First-principles data

- GeSi2N4 (space group P21/m), -2% biaxial strain in the (001) plane: GFN1-xTB (tight binding) calculated bandgap energy 3.81 eV
- double perovskite Ba2YNbO6, +0.75% biaxial strain in the (110) plane: SevenNet-0 (machine-learned potential) E_strain 1.291 meV atom⁻¹, average of the two in-plane principal stresses (tension taken as positive) 1.731 GPa
- La2YLuO6 (space group P3m1), -1% biaxial strain in the (0001) plane: DFT-PBE (remark: doubtful) directional harmonic mean hole mass ⟨1/mh*⟩⁻¹ 1.756 m_0
- Ti3Co3PbSi2 (space group P-62m, hexagonal): MACE-MPA-0 (machine-learned potential) frequency of the lowest Γ-point optical mode (negative values denote imaginary frequencies) 89.17 cm^-1
- GeScInSe4 (space group I-4m2, tetragonal): AM05 (remark: doubtful) density of states within about 0.2 eV of the Fermi energy 0.212 states/eV per atom
- beta-NaS (space group P63/mmc), +2% biaxial strain in the (0001) plane: DFT-r2SCAN E_strain 3.765 meV atom⁻¹, average of the two in-plane principal stresses (tension taken as positive) 1.452 GPa
- GeSb2Te4, two-dimensional crystal: PET-MAD-S 1.6 (machine-learned potential) in-plane ⟨Y2D⟩ 68.39 N/m
- In8P3NAs4 (space group R3m): MACE-MPA-0 (machine-learned potential) C44 20.21 GPa, polycrystalline Poisson's ratio ν (Hill average) 0.326, empirical Vickers hardness estimate 3.563 GPa, polycrystalline longitudinal sound velocity 4.195 km/s, transverse acoustic velocity vT in polycrystalline form 2.130 km/s, ΘD (elastic) 238.6 K
- Ga4C (space group R-3m, rhombohedral): MACE-MPA-0 (machine-learned potential) (remark: without LO-TO splitting) highest optical phonon frequency at Γ 282 cm^-1
- Suzuki phase Li6MgF8, -2% biaxial strain in the (110) plane: DFT-PBEsol (remark: doubtful) directional harmonic mean hole mass ⟨1/mh*⟩⁻¹ 2.502 m_0
- ZrFeH2 (space group Cmmm, orthorhombic): PET-OMat-S (machine-learned potential) ΔHf -0.24 eV atom⁻¹
- NbRu (space group P4/mmm): DFT-PBEsol density ρ 10.41 g cm⁻³, mean NN distance 2.725 angstrom
- CdZn7S8 (space group P3m1), +5.4% shear strain between [0001] and [1-100]: DFT-PBE calculated smallest valence-to-conduction band gap at the same k-point 1.550 eV
- AlNbO4 (space group Cmmm, orthorhombic): DFT-r2SCAN frequency of the lowest Γ-point optical mode (negative values denote imaginary frequencies) -79.39 cm^-1
- cubic LaAlO3, +0.8% biaxial strain in the (001) plane: r²SCAN+rVV10 (remark: doubtful) directional harmonic mean hole mass ⟨1/mh*⟩⁻¹ 0.901 m_0
- W2Sn2S5Se3 (space group Cm, monoclinic): rev-vdW-DF2 V/N 22.7 Å^3/atom
- In2GaAlN4 (space group R3m): mBJ directional harmonic mean hole mass ⟨1/mh*⟩⁻¹ 0.537 m_0
- B2 CoAl (space group Pm-3m, cubic): DFT-r2SCAN density of states within about 0.2 eV of the Fermi energy 0.354 states/eV per atom, mean magnitude of the group velocity on the Fermi surface 3.294 10⁵ m/s
- Ag2GeS3 (space group Cmc2_1, orthorhombic): rSCAN ΔHf -0.31 eV atom⁻¹ [measured: formation enthalpy -198 kJ/mol, or -0.342 eV/atom (298 K, EMF)]
- ScNbO4 (space group Cmmm, orthorhombic): DFT-PBEsol calculated bandgap energy 2.11 eV [measured: ScNbO4 (monoclinic wolframite-type, P2/c): band gap 4.8 eV (powder, UV-vis diffuse reflectance)]
- In2Ga3Al3N8 (space group Cm), +1% uniaxial strain along [001]: DFT-PBE V/N 12.4 Å^3/atom
- LaYSb2 (space group P4/mmm, tetragonal): PET-MAD-S 1.6 (machine-learned potential) C44 20.34 GPa, polycrystalline Poisson's ratio ν (Hill average) 0.265, polycrystalline longitudinal sound velocity 4.038 km/s, transverse acoustic velocity vT in polycrystalline form 2.282 km/s, ΘD (elastic) 236.4 K
- TaO2H (space group P4/mmm, tetragonal), on the lattice of TaO2F: HSE06@PBE calculated bandgap energy 2.93 eV
- MgSnBr6, two-dimensional crystal: DFT-HSE06 EA 5.08 eV
- BaPbTi2O6 (space group P4/mmm, tetragonal): DFT (LDA) (remark: doubtful: it includes the strain energy of another functional's geometry) ΔHf -3.01 eV atom⁻¹
- Sc8InGaN10 (space group P-1, triclinic): DFT-HSE06 calculated smallest valence-to-conduction band gap at the same k-point 2.189 eV
- alpha-cristobalite SiO2 (space group P4_12_12, tetragonal), +2% biaxial strain in the (100) plane: Tersoff (force field) E_strain 2.701 meV atom⁻¹, average of the two in-plane principal stresses (tension taken as positive) 1.520 GPa
- Ta3N5 (space group Imm2, orthorhombic), +1.5% biaxial strain in the (001) plane: DFT (LDA) calculated bandgap energy 1.22 eV
- Sn2GeSe6 (space group P-31m, trigonal), at 3 GPa: PBE+D3(BJ) (remark: without LO-TO splitting) highest optical phonon frequency at Γ 253 cm^-1
- Sn2SSe3 (space group P-3m1): optB88-vdW ΔHf -0.11 eV atom⁻¹
- Bi2Sb2SeTe5 (space group Cm, monoclinic): r²SCAN+D3(BJ) (remark: doubtful: the gap is so narrow that the bands may be inverted) electron band mass 0.24 m_0
- BaSrOSe (space group P4/mmm, tetragonal), at 2 GPa: DFT-PBE calculated bandgap energy 1.67 eV